Simulation summary

formula  symmetry  system  method  remark  result  observed
Ba2RuSnO6  P4/mmm  -  HSEsol  doubtful  magnetic moment per atom 0.20 μB per atom  -
hcp Ru  P6_3/mmc  +1.5% biaxial strain in the (0001) plane  PBEsol  -  volume per atom 13.6 Å³/atom  unstrained Ru (P63/mmc): volume = 13.57 Å³/atom (diffraction)
K4CdP2  R-3m  +2% uniaxial strain along [0001]  LDA  doubtful  static relative permittivity 8.3  -
YF3  Fm-3m  on the lattice of BiF3  PBEsol  -  m_e* 0.95 m₀  -
Ni6GaAl  P4/mmm  at 3 GPa  PBEsol  doubtful: the average over energy may be far from the value at the Fermi level itself, and can even change the other way  density of states within about 0.2 eV of the Fermi energy 0.902 states/eV per atom  -
Y2InGaO6  P-6m2  on the lattice of Sc2InGaO6  PBE  without LO-TO splitting  maximum zone-center phonon frequency (no LO-TO splitting) 710 cm-1  -
TaNb2VO10  Pm  at 6 GPa  rSCAN  -  calculated direct band gap 1.735 eV  -
W5Ge4Si6  Cm  +2% biaxial strain in the (001) plane, other dimensions held  PBEsol  doubtful  energy relative to the unstrained structure 17.95 meV per atom  -
Ru2CTe  Pmn21  -  PET-OMAD-S (machine-learned potential)  without LO-TO splitting  maximum zone-center phonon frequency (no LO-TO splitting) 649 cm-1  -
PbSi7  R3m  -  GFN1-xTB (tight binding)  -  density of states within about 0.2 eV of the Fermi energy 0.229 states/eV per atom  -
V  Im-3m  -  r2SCAN+rVV10  -  volume per atom 13.2 Å³/atom  volume = 13.72 Å³/atom (diffraction)
Sn4GeSi3  Pmm2  +2.4% biaxial strain in the (010) plane, other dimensions held  PBEsol  -  calculated energy band gap 0.00 eV  -
WZrN2  Pmma  -  optB88-vdW  doubtful: it includes the strain energy of another functional's geometry  ΔH_f -1.21 eV atom⁻¹  -
NbAs  I4_1md  +1.2% biaxial strain in the (001) plane  PBEsol  -  lattice strain Δd/d_0 of the (001) planes -1.154 %  -
As2TaNbO8  Pm  -  revTPSS  doubtful: it includes the strain energy of another functional's geometry  ΔH_f -1.82 eV atom⁻¹  -
Al2Cu  C2/m  +0.5% biaxial strain in the (001) plane  PBE  -  density of states within about 0.2 eV of the Fermi energy 0.284 states/eV per atom  -